First-principles data

compound & symmetry & case & experimental value & functional & remark & result \\
\hline
anatase-type tin(IV) oxide & - & - & SnO2 (P42/mnm): volume 11.91 Å³/atom (diffraction) & revPBE & - & mean atomic volume 14 Å³/atom \\
AgZrS$_{2}$ & #160 & constrained to the LiZrS$_{2}$ lattice & - & PBE & - & mean nearest-neighbour (NN) spacing 2.595 angstrom; mean bond length between the Ag site and its 6 nearest neighbours 2.711 angstrom \\
BaSiO2S & P4/mmm & at 10 GPa & - & LDA & - & density of states at the Fermi level 0.080 states/eV per atom \\
GeC$_{3}$O$_{8}$ & #5 & under uniaxial strain of +3% in the [100] direction & - & LDA & - & CBM effective mass 0.90 m0 \\
Co$_{3}$Pt$_{2}$ & #12 & - & - & r²SCAN+rVV10 & doubtful: it includes the strain energy of another functional's geometry & E$_{f}$ -0.1 eV atom⁻¹ \\
W$_{2}$Se$_{3}$S & - & nanosheet, biaxial strain ε$_{∥}$ = +1% & - & PET-OMAD-S (machine-learned potential) & - & strain-induced change in total energy 3.043 meV/atom; mean normal membrane stress (tension positive) 1.565 N/m \\
BiSb$_{3}$Se$_{6}$ & - & nanosheet & - & PBEsol & doubtful: the cells may differ in a second way, such as a distortion that only some of them made, so their differences needn't come from the stated change & electron affinity 4.1 eV \\
Pb$_{3}$Si$_{5}$Ge$_{8}$ & #25 & - & - & PW91 & - & mean density of states in a window of roughly ±0.4 eV centred on E$_{F}$ 0.143 states/eV per atom \\
FeMoSi2 & P21 & - & - & PBEsol & - & mean density of states in a window of roughly ±0.2 eV centred on E$_{F}$ 0.780 states/eV per atom; spin polarisation of the electronic states near the Fermi level 3.54 %; maximum site-projected spin moment 0.268 Bohr magnetons \\
ZrSe$_{2}$ (zirconium(IV) selenide) & #164 & - & - & PBE+D3(BJ) & - & mean atomic volume 24 Å³/atom \\
Ca$_{2}$RuNbO$_{6}$ & #123 & under 1.5 GPa pressure & - & revPBE & - & magnetic moment per atom 0.0 μB per atom \\
ZrW$_{2}$MoN$_{4}$ & #156 & under uniaxial strain of +2% in the [11$\bar{2}$0] direction & - & r2SCAN & - & mean atomic volume 11 Å³/atom \\
RbNaSe & F-43m & - & - & PBE & - & CBM effective mass 0.28 m0 \\
KNi$_{2}$Se$_{2}$ & #139 & biaxial ε$_{∥}$ = +2.4%, (001) plane & - & PBE & - & mean density of states in a window of roughly ±0.2 eV centred on E$_{F}$ 1.186 states/eV per atom; strain-induced change in total energy 3.860 meV/atom; half-trace of the in-plane stress tensor (compression negative) 1.250 GPa \\
Na$_{2}$MnZnF$_{6}$ & #123 & - & - & PBE+U & - & maximum site-projected spin moment 4.650 Bohr magnetons \\
Ge$_{3}$Si & #160 & biaxial ε$_{∥}$ = -1.2%, (11$\bar{2}$0) plane & - & Tersoff (force field) & - & minimum optical phonon frequency ω$_{min}$ at the Γ point (imaginary modes negative) 117.6 cm-1 \\